Calculated properties

trigonal TiMoS3Te (space group P3m1, #156) by mBEEF => DOS within ~0.2 eV of EF 0.398 states/eV per atom, largest local magnetic moment (spin contribution) 0.091 μB
γ′-Ni3Al, +2% uniaxial deformation along [001] by DFT-PBEsol => DOS within ~0.2 eV of EF 0.910 states/eV per atom, avg. Fermi velocity vF 2.360 10⁵ m/s, spin polarization around the Fermi energy -38.06 %, largest local magnetic moment (spin contribution) 0.252 μB, strain energy per atom 2.030 meV/atom, tension-positive uniaxial stress 2.974 GPa; vs experiment: unstrained Ni3Al (cubic Cu3Au type (L1_2), Pm-3m): ordered moment 0.075 μB (for Ni, magnetisation)